NbWB(001) slab (Cmcm, orthorhombic), 7.9 Å thick film | MGGAC | density of electronic states g(E) within roughly 0.2 eV on either side of the Fermi level: 0.555 states/eV per atom
CdS (Cm, monoclinic) | Stillinger-Weber (force field) | mean atomic volume: 24.8 A^3/atom; vs measured: CdS (F-43m): volume = 24.81 Å³/atom (diffraction)
BaMg₂AgZn(100) slab (I4mm, tetragonal), 9.1 Å thick film | PBEsol | workfunction: 3.19 eV
Hf3SnO8 (P2) | GW (G0W0 from r²SCAN) | theoretical widest gap in the density of states around E_F: 5.764 eV | theoretical energy gap between occupied and unoccupied states: 5.764 eV
K₂NaPb₂Cl₈ (P1̄, triclinic) | MS1 (remark: doubtful: it includes the strain energy of another functional's geometry) | mixing enthalpy with respect to P1̄ K₃Pb₂Cl₈ and P1̄ Na₃Pb₂Cl₈: -3.241 meV atom⁻¹
TiNbMo2 (Fm-3m), neutral Ti vacancy, 32-atom cell, from the pure elements | PBEsol | energy of formation: 3.77 eV
NaAcTe₂(112̄0) slab (R3̄m, rhombohedral), 9.4 Å thick film | HSE06 | γ_surf: 0.53 J m-2
YCo₄Sn₆ (I4̄2m, tetragonal) | PBEsol | density of electronic states g(E) within roughly 0.4 eV on either side of the Fermi level: 0.588 states/eV per atom
SrZn₂F₆(010) slab (C2/m, monoclinic), 8.0 Å thick film | HSE06 | conduction band minimum below the vacuum level: 2.21 eV
ZrIrGa₂ (Cmcm, orthorhombic), Mo_Zr, on 1 of 8 sublattice sites | r²SCAN+SOC | density of electronic states g(E) within roughly 0.4 eV on either side of the Fermi level: 0.367 states/eV per atom
CaIr2Ge2 (I4/mmm) | r2SCAN | density of electronic states g(E) within roughly 0.4 eV on either side of the Fermi level: 0.277 states/eV per atom
YNi₄Ga₆ (P6̄m2, hexagonal) | HISS | density of electronic states g(E) within roughly 0.4 eV on either side of the Fermi level: 0.272 states/eV per atom
CrSi2-type TaGe₂ | optB86b-vdW | density of electronic states g(E) within roughly 0.4 eV on either side of the Fermi level: 0.321 states/eV per atom
CoSb₂O₃Br₂ (P1̄, triclinic), atomically thin sheet, thickness 1 layer | vdW-DF2 (remark: not the ground state) | maximum site-projected spin moment: 2.493 Bohr magnetons
Ag₄Zn₂Al (Cmmm, orthorhombic), neutral V_Ag (10-fold site), relative to the pure elements, supercell of 28 atoms | PBEsol | energy of formation: 0.78 eV
SrSiF (C2/m) | r2SCAN | mean atomic volume: 20.1 A^3/atom
PH₄I (P4/nmm, tetragonal), atomically thin sheet, 2L | rVV10 | valence band maximum below the vacuum level: 6.67 eV
BaSr2ReO6 (I4/m) | r2SCAN | mass per unit volume: 6.277 g/cm³ | mean NN distance: 2.113 Å | length of lattice vector a: 5.965 Å | c-axis length: 8.844 Å | Ba–neighbour distance averaged over the 6 closest atoms: 2.546 Å | Sr–neighbour distance averaged over the 6 closest atoms: 2.744 Å
B4CO4 (I-4), (110) surface, 12.1 Å film | MVS | conduction band minimum below the vacuum level: 2.38 eV
WSTe (Pmma) | r²SCAN+D3(BJ) | mean atomic volume: 21.8 A^3/atom
InGa3S4 (R3m), neutral In vacancy, 32-atom cell | PBEsol+D3 (remark: doubtful: the moment doesn't fit the electron count, so bands are partly filled on this k-mesh) | theoretical energy gap between occupied and unoccupied states: 0.000 eV
Sr₂CaNbO₆ (P2₁/c, monoclinic), neutral V_Nb, relative to the pure elements, supercell of 40 atoms | r2SCAN | energy of formation: 11.62 eV
Lu₂MnSe₄ (I4₁/amd, tetragonal), Hf_Lu, on 1 of 8 sublattice sites | r2SCAN (remark: doubtful: the moment doesn't fit the electron count, so bands are partly filled on this k-mesh) | total magnetic moment per cell: 19.12 Bohr magnetons | maximum site-projected spin moment: 4.448 Bohr magnetons
Cs₂AuP (Cmcm, orthorhombic) | PBEsol | mean atomic volume: 33.1 A^3/atom
Y₆In₂N (Fm3̄m, cubic), Ge_In, on 1 of 8 sublattice sites | rMS-RPBEl (remark: doubtful: it includes the strain energy of another functional's geometry) | substitution energy E_sub: 0.20 eV
Mn10B4GaGe (I422) | r2SCAN | net spin moment: 1.31 μB/atom
Sr3ZrAl2O9 (P-3m1), neutral O vacancy (next to 1 Al and 1 Zr), 45-atom cell, from the pure elements | r2SCAN | energy of formation: -0.01 eV
Ti2Rh6B (Fm-3m), (111) surface, 13.5 Å film | r²SCAN+rVV10 | workfunction: 5.31 eV
Ti₅MnRh₄(101) slab (P4/mmm, tetragonal), 8.7 Å thick film | r2SCAN (remark: doubtful) | γ_surf: 2.41 J m-2
Sn₅CdTe₆ (C2/m, monoclinic) | PBEsol | formation energy from the elements: -0.28 eV per atom
Ti₅Pd (P4/mmm, tetragonal) | r2SCAN | theoretical E_gap: 0.00 eV
LaAgSeTe (R3̄m, rhombohedral), neutral Seᵢ, 32-atom simulation cell | PBE0-1/3+SOC | theoretical widest gap in the density of states around E_F: 2.804 eV | theoretical energy gap between occupied and unoccupied states: 2.804 eV